Calculated properties

| formula | symmetry | system | functional | remark | result | experiment |
|---|---|---|---|---|---|---|
| CuAl2-type iron digermanide | - | - | PBEsol | - | density of states within about 0.4 eV of the Fermi level 0.550 states/eV per atom; spin polarisation near the Fermi level -30.44 %; largest spin moment on one atom 1.194 μB | ordered moment = 1.2 μB (for Fe) |
| rhombohedral NaInSe2 | R-3m | Pb on the In site (PbIn), 1 in 7 | PBEsol | - | substitution energy 0.98 eV | - |
| Cd2ZnSe3 | P31m | (10-10) surface, 6.3 Å film | HISS | - | electron affinity 3.59 eV | - |
| monoclinic Li2PbGeS3Se | Cm | (010) surface, 18.4 Å film | PBEsol | - | surface energy 0.38 J/m² | - |
| YbF3 | Pnma | (010) surface, 10.1 Å film | PBEsol | - | mean distance to the nearest neighbour 2.193 Å; distance between the film's outermost nuclei 9.239 Å; shortest distance between two atoms 2.161 Å | - |
| tetragonal NaLiMnI4 | I-4 | - | PBE0-1/3 | - | volume 42.2 Å³ per atom | - |
| orthorhombic Hf2IrPd | Cmcm | - | N12 | - | density of states within about 0.2 eV of the Fermi level 0.694 states/eV per atom | - |
| AlIn3O4 | Amm2 | - | PBEsol | doubtful | hole mass (harmonic mean over directions) 0.305 m_e | - |
| CdHg3Se4 | I-42m | As substituting for Se, 1 in 16 | r²SCAN | - | substitution energy 1.42 eV | - |
| tetragonal Fe2ZnAl | P4/mmm | neutral Zn on the Fe site (ZnFe), 32-atom cell | r²SCAN | - | density of states within about 0.4 eV of the Fermi level 0.512 states/eV per atom; spin polarisation near the Fermi level -34.21 %; largest spin moment on one atom 2.693 μB | - |
| orthorhombic MnCo3B2 | Fmm2 | - | MACE-MPA-0 (machine-learned potential) | - | lowest optical phonon at the zone centre (negative if imaginary) 144.8 cm⁻¹ | - |
| monoclinic Ba4Sr3Ca2 | C2/m | (010) surface, 6.7 Å film | PBEsol | - | density of states within about 0.2 eV of the Fermi level 1.421 states/eV per atom | - |
| RhAg8 | I4/mmm | - | vdW-DF3-opt1 | doubtful: it includes the strain energy of another functional's geometry | formation energy 0.08 eV per atom | - |
| orthorhombic InAl3As2Sb2 | Cmm2 | neutral Sb on the In site (SbIn), 32-atom cell, from the pure elements | HSE06 | doubtful: it includes the strain energy of another functional's geometry | formation energy 1.86 eV | - |
| hexagonal KInO2 | P63/mmc | (11-20) surface, 5.0 Å film | r²SCAN | - | theoretical band gap 2.20 eV | - |
| tetragonal Y2NBi | P4/nmm | (100) surface, 9.0 Å film | PBEsol | - | ionization potential 3.28 eV | - |